Simulation summary

ordered Ba₀.₅Sr₀.₅O₂ (#65), +0.5% biaxial strain in the (100) plane by DFT (PBEsol) -> energy relative to the unstrained cell 0.230 meV/atom, mean in-plane stress, positive in tension 0.821 GPa
ordered Si₀.₂₅Ge₀.₇₅S₂ (#121) by r²SCAN+D3(BJ) -> energy of formation -0.5 eV/atom
In3AlP4 (P-4m2) by hybrid DFT (HSE06) -> calculated band gap 1.9 eV; vs observed: In3AlP4 (alloy, P63mc): band gap = 2.05 eV (nanostructure, 300 K, cathodoluminescence)
PbNa₂Se₂O₈ (#166) by DFT (r2SCAN) -> volume 14 Å³/atom
SnAu₅ (#5) by PET-OMAD-S (machine-learned potential) (remark: without LO-TO splitting) -> top optical phonon 140 cm-1
AlSCl (#12) by DD-r²SCANH -> calculated smallest direct gap 6.306 eV
Zn₄MgSTe₄ (#82) by DFT (r2SCAN) -> volume 27 Å³/atom
Ca₂KRbSb₂ (#99) by PET-OMat-S (machine-learned potential) -> elastic constant C44 6.28 GPa, Poisson's ratio (Hill average) 0.283, longitudinal speed of sound in a polycrystal 3.163 km/s, transverse speed of sound in a polycrystal 1.740 km/s, elastic Debye temperature 167.9 K
GaAl₂Pt₃Y₆ (#5) by DFT (PBEsol) -> calculated band gap 0.0 eV
Cd₃Zn₂S₃Se₂ (#160) by DFT (PBEsol) -> energy of formation -0.6 eV/atom
Mg2STe (P3m1), at 2 GPa by DFT (r2SCAN) (remark: doubtful: two programs disagree under PBEsol) -> lattice thermal conductivity along the c axis at 300 K 9.756 W/(m K)
CaSr₂BaO₄ (#65), -2.4% biaxial strain in the (001) plane by HSE06+BSE -> refractive index at 589 nm with excitons 2.101
In₂Ga₄PBi₅ (#156) by DFT (PBEsol) -> shear modulus (Hill average) 19.17 GPa, Young's modulus (Hill average) 50.10 GPa, elastic constant C11 68.99 GPa, elastic constant C12 33.35 GPa, elastic constant C13 24.27 GPa, elastic constant C33 87.28 GPa
Zn₄HgSe₃Te₂ (#44) by PET-OMat-S (machine-learned potential) -> bulk modulus 47 GPa
Mg2Cd3Se3Te2 (R3m) by SevenNet-0 (machine-learned potential) -> lowest optical phonon at the zone centre (negative if imaginary) 23.16 cm⁻¹
GaPdY₂ (#123) by DFT (PBEsol) -> density of states within about 0.2 eV of the Fermi level 0.531 states/eV per atom, mean Fermi velocity 4.301 10⁵ m/s, shear modulus (Hill average) 33.41 GPa, Young's modulus (Hill average) 88.47 GPa, elastic constant C11 124.5 GPa, elastic constant C12 63.85 GPa
Ga₂Hf₅C₃ (#166) by PET-OMAD-S (machine-learned potential) -> lowest optical phonon at the zone centre (negative if imaginary) 46.74 cm⁻¹
ordered In₀.₅Ga₀.₅S (#140) by LMBJ -> calculated band gap 0.5 eV
NiIrSi₂ (#25) by vdW-DF2 -> density of states within about 0.2 eV of the Fermi level 0.332 states/eV per atom, mean Fermi velocity 4.992 10⁵ m/s, Drude plasma energy (mean over directions) 4.523 eV, resistivity times mean free path, ρλ (mean over directions) 15.31 10⁻¹⁶ Ω m²
ordered Ge₀.₇Si₀.₃ (#160) by Tersoff (force field) -> lowest optical phonon at the zone centre (negative if imaginary) 65.60 cm⁻¹
La₂SeO₅ (#39), at 4 GPa by DFT (PBEsol) -> mean electronic relative permittivity 4.266, long-wavelength refractive index (mean over directions) 2.066
TiZrAl₄O₁₀ (#38) by DFT (r2SCAN) -> energy of formation -3.3 eV/atom
ruthenium monosilicide (RuSi) (#63) by DFT (r2SCAN) -> density of states within about 0.2 eV of the Fermi level 0.693 states/eV per atom, mean Fermi velocity 4.559 10⁵ m/s, Drude plasma energy (mean over directions) 6.008 eV, resistivity times mean free path, ρλ (mean over directions) 8.390 10⁻¹⁶ Ω m²
MgLaCuGa (F-43m) by PET-MAD-S 1.6 (machine-learned potential) -> volume 21 Å³/atom